Simulation summary

Calculations on Sr4Co3IrO12 in P1 with r2SCAN+U yield a theoretical least direct gap of 0.69 eV. Calculations on Li3CrO4Cl in P4/nmm, tetragonal with DFT (r2SCAN) yield a theoretical least direct gap of 2.84 eV. With hybrid DFT (HSE06), we obtain for LiMnP in P4/nmm, tetragonal a theoretical least direct gap of 2.04 eV. Experiment gives MnSe (F-43m) a band gap of 3.4 eV (film). Calculations on MnSe in P4/nmm, tetragonal with hybrid DFT (HSE06) yield a theoretical least direct gap of 3.01 eV. Calculations on BaAgAs in P63/mmc with hybrid DFT (HSE06) yield a theoretical least direct gap of 0.69 eV. With hybrid DFT (HSE06), we obtain for Ba11Sb4Se5 in C2/m, monoclinic a theoretical least direct gap of 0.70 eV. With hybrid DFT (HSE06), we obtain for Ag2Th2O5 in C2/m a theoretical least direct gap of 3.76 eV. Calculations on Cs2MnF5 in Cmc2_1, orthorhombic with r2SCAN+U+rVV10 yield a theoretical least direct gap of 1.91 eV. With r2SCAN+U, we obtain for MnFeCrO4 in Imma, orthorhombic a theoretical least direct gap of 1.10 eV. Calculations on LiLa(CN2)2 in C2/c with hybrid DFT (HSE06) yield a theoretical least direct gap of 3.99 eV. With hybrid DFT (HSE06), we obtain for ZrSeS in P3m1, trigonal a theoretical least direct gap of 2.05 eV. When Li3BN2 (P21/c) is measured, the density is 1.74 g/cm³ (β, monoclinic, experimental density). Calculations on Li3BN2 in P21/c with r2SCANh yield a theoretical least direct gap of 4.85 eV, a density of 1.79 g/cm³ and an energy above competing phases of -201 meV/atom. Calculations on KBS2O8 in P1, triclinic with hybrid DFT (HSE06) yield a theoretical least direct gap of 8.11 eV. Calculations on NaGa2H7 in R-3c with hybrid DFT (HSE06) yield a theoretical least direct gap of 5.39 eV. Calculations on NaHF2 in Fdd2, orthorhombic with DFT-PBE yield a theoretical least direct gap of 6.59 eV. Calculations on B2PS in P-3m1, trigonal with hybrid DFT (HSE06) yield a theoretical least direct gap of 3.21 eV, a density of 2.55 g/cm³ and an energy above competing phases of 82 meV/atom.